CuFeC2O6 in R-3, #148, -2.25% biaxial strain in the (0001) plane; CHGNet 0.3.0 (machine-learned potential); V/N: 10 Å3/atom
In2AlN3 in P63mc, #186; DFT (PBE); V/N: 14 Å3/atom
ordered TiPtGe0.5Si0.5 in P-4m2, #115, -0.75% biaxial strain in the (001) plane; PW91; V/N: 17 Å3/atom
ordered Sn0.125Ge0.125Si0.75 in R3m, #160; SevenNet-0 (machine-learned potential); V/N: 22 Å3/atom
Li2TaNbO6 in Fm-3m; DFT (PBEsol); V/N: 12 Å3/atom
BaSrPdO3 in Imm2, #44; MACE-MPA-0 (machine-learned potential); V/N: 17 Å3/atom
InSbTe3 in C2/m; vdW-DF-cx; V/N: 31 Å3/atom
Ho3NiGe2 in Pnma, #62; DFT (PBE); V/N: 22 Å3/atom
GaScCl6 in R3; PET-OMat-S+D3(BJ) (machine-learned potential); V/N: 25 Å3/atom
AlB2-type HfB2 in P6/mmm, #191, -1.5% uniaxial strain along [0001]; DFT (PBE); V/N: 10 Å3/atom [observed: unstrained HfB2 (P6/mmm): volume = 9.90 Å³/atom (diffraction)]
InAl2AsBi2 in Cm, #8; r2SCAN meta-GGA; V/N: 31 Å3/atom
Be3La2Sb4 in P-6m2, #187; DFT (PBEsol); V/N: 29 Å3/atom
Pb2ZrTiO6 in Pmm2, -2.25% biaxial strain in the (001) plane; DFT (PBE); V/N: 15 Å3/atom
ordered AlP0.2As0.6Sb0.2 in Imm2, #44, +2.4% biaxial strain in the (001) plane; PET-OMat-S (machine-learned potential); V/N: 25 Å3/atom
Pb6SiO8 in P63mc; SevenNet-l3i5 (machine-learned potential); V/N: 21 Å3/atom
ordered TlGaS0.75Se1.25 in P3m1, #156; DFT-LDA; V/N: 25 Å3/atom
Mo2CoPtSi2 in R-3m; DFT (PBEsol); V/N: 16 Å3/atom
Al2GaBNAs3 in Amm2, #38; DFT (PBEsol); V/N: 17 Å3/atom
cubic K2TeCl6, at 2 GPa; DFT (PBE); V/N: 28 Å3/atom [observed: K2TeCl6 (Fm-3m) at ambient pressure: volume = 28.96 Å³/atom (diffraction)]
HfS2 in Fm-3m, #225; MACE-MPA-0 (machine-learned potential); V/N: 20 Å3/atom
AuHgGe8 in C222, #21; SevenNet-l3i5 (machine-learned potential); V/N: 21 Å3/atom
C2Ge5Si5 in P3m1; PET-OMat-S (machine-learned potential); V/N: 18 Å3/atom
LiCdPtSn in F-43m; r2SCAN meta-GGA; V/N: 18 Å3/atom
Co2Ni2GeSi3 in Pm; DFT (PBEsol); V/N: 12 Å3/atom